compound, space group, system, measured, functional, remark, calculated band gap [eV]
1T-SSeSn, -, -, "SSeSn (alloy, P-3m1): band gap 1.59 eV (nanostructure, diffuse reflectance)", GW (G0W0@PBE), -, 1.30
In2GaP2Bi, P3m1, -, -, HSE03, -, 0.00
SbBr3 (antimony(III) bromide), "R-3, #148", -, -, PBE+D3(BJ), -, 2.29
GePdPt2Si3Ti, "Pm, #6", "ε_[001] = -0.75%, uniaxial", -, BLYP, -, 0.00
ordered YTa0.5Nb0.5O4, "C222, #21", at a pressure of 1.5 GPa, -, GLLB-SC, -, 4.48
4H-zinc monosulfide, -, -, band gap 3.85 eV (4H), r²SCAN, -, 2.75
tetragonal potassium chlorostannate, -, -, -, PBE0, -, 4.74
SSeZr, "Cm, #8", -, "SSeZr (P-3m1): band gap 1.46 eV (single crystal, n-type, approximate)", PBE, doubtful: so small a gap may close between the k-points, 0.03
MgGeN2, R3m, +1% biaxial strain in the (0001) plane, "MgGeN2 (Pna21): band gap 4.28 eV (film, optical transmittance)", PBEsol, -, 0.00
vacancy-ordered double perovskite rubidium hexabromostannate(IV), "Fm-3m, #225", ε_biax = +1.5% in the (110) plane, -, PBE0@PBE, -, 3.00
Y2O3, R-3c, -0.75% biaxial strain in the (0001) plane, unstrained Y2O3 (Ia-3): band gap 5.6 eV (approximate), PBEsol, -, 4.47
Al2GaIn3Se4Te2, -, "atomically thin sheet, +3% uniaxial strain along the shortest lattice vector, other dimensions fixed", -, PBE0@PBE, -, 2.85